{"compound": "YInGa₂N₄", "space_group": "I4̄, no. 82", "system": "-3.6% biaxial strain parallel to (001), zero out-of-plane strain", "method": "DD-RSH-CAM", "theoretical VBM–CBM gap [eV]": 3.23}
{"compound": "Tl₃VSe₄", "space_group": "I4̄3m, no. 217", "method": "hybrid DFT (HSE06)", "theoretical VBM–CBM gap [eV]": 2.43}
{"compound": "InGa₂AlAs₄", "space_group": "Cm, no. 8", "method": "DFT (r2SCAN)", "theoretical VBM–CBM gap [eV]": 0.96}
{"compound": "chalcostibite CuSbS2", "space_group": "Pnma", "system": "-1.6% uniaxial strain along [010]", "method": "TASK", "theoretical VBM–CBM gap [eV]": 1.46, "experimental value": "unstrained CuSbS2 (Pnma): band gap = 1.5 eV (approximate)"}
{"compound": "dicobalt silicide", "space_group": "Fm3̄m, no. 225", "method": "HSEsol", "theoretical VBM–CBM gap [eV]": 0.00, "experimental value": "Co2Si (Pnma): band gap = 0 eV (metallic, no gap)"}
{"compound": "YInAl₂N₄", "space_group": "I4̄, no. 82", "system": "+4.5% (001) biaxial strain", "method": "hybrid DFT (HSE06)", "theoretical VBM–CBM gap [eV]": 2.75}
{"compound": "In₃Ga₂B₂Bi₇", "space_group": "R3m, no. 160", "method": "hybrid DFT (HSE06)", "theoretical VBM–CBM gap [eV]": 0.00}
{"compound": "LiClF₂", "space_group": "R3̄m, no. 166", "method": "DFT (r2SCAN)", "theoretical VBM–CBM gap [eV]": 1.97}
{"compound": "Ba₃SrN₄Br₂", "space_group": "P1, no. 1", "system": "in the Ba₃SrN₄I₂ lattice", "method": "hybrid DFT (HSE06)", "theoretical VBM–CBM gap [eV]": 0.00}
{"compound": "LiO₂Cl", "space_group": "Cmcm, no. 63", "method": "AK13", "theoretical VBM–CBM gap [eV]": 3.65}
{"compound": "NiPt₃Cu₈", "space_group": "P3̄m1, no. 164", "method": "HSEsol", "theoretical VBM–CBM gap [eV]": 0.00}
{"compound": "thallium hexafluoroarsenate", "space_group": "R3̄, no. 148", "system": "+3% biaxial strain parallel to (112̄0), zero out-of-plane strain", "method": "GW (G₀W₀@PBEsol)", "theoretical VBM–CBM gap [eV]": 8.96}
{"compound": "copper(II) fluoride", "space_group": "Cmce, no. 64", "method": "rVV10", "remark": "doubtful: the gap is so narrow that the bands may be crossed or inverted", "theoretical VBM–CBM gap [eV]": 0.10}
{"compound": "GaSeF", "space_group": "P2₁/m, no. 11", "method": "SCAN", "theoretical VBM–CBM gap [eV]": 2.74}
{"compound": "AgCu₃Pt₂", "space_group": "P3m1, no. 156", "method": "sX-LDA", "theoretical VBM–CBM gap [eV]": 0.00}
{"compound": "Ge2CN4", "space_group": "Aea2", "system": "on the lattice of Si2CN4", "method": "hybrid DFT (HSE06)", "theoretical VBM–CBM gap [eV]": 5.30}
{"compound": "Ga5P2As3", "space_group": "I-4m2", "system": "on the lattice of In5P2As3", "method": "hybrid DFT (HSE06)", "theoretical VBM–CBM gap [eV]": 0.00, "experimental value": "unstrained GaAs0.6P0.4 (alloy, F-43m): band gap = 1.91 eV (300 K)"}
{"compound": "B₂PAs", "space_group": "P4̄m2, no. 115", "system": "sheared by +4.5% between the [100] and [001] axes", "method": "GLLB-SC", "theoretical VBM–CBM gap [eV]": 1.16}
{"compound": "MgRh2Si", "space_group": "P4/mmm", "method": "hybrid DFT (HSE06)", "theoretical VBM–CBM gap [eV]": 0.00}
{"compound": "Si₅C₃", "space_group": "I4̄2m, no. 121", "system": "uniaxial [001] strain of +1.5%", "method": "Hartree-Fock", "theoretical VBM–CBM gap [eV]": 6.87}
{"compound": "BeZnTe2", "space_group": "Cm", "method": "GLLB-SC", "theoretical VBM–CBM gap [eV]": 2.93}
{"compound": "Ag₈SF₆", "space_group": "R3̄, no. 148", "method": "SG4", "remark": "doubtful: the gap is so narrow that the bands may be crossed or inverted", "theoretical VBM–CBM gap [eV]": 0.09}
{"compound": "Ba₂SrY₄O₉", "space_group": "R3, no. 146", "method": "hybrid DFT (HSE06)", "theoretical VBM–CBM gap [eV]": 5.07}
{"compound": "Al2NP", "space_group": "R3m", "system": "at 2.5 GPa", "method": "r²SCAN0", "theoretical VBM–CBM gap [eV]": 1.28}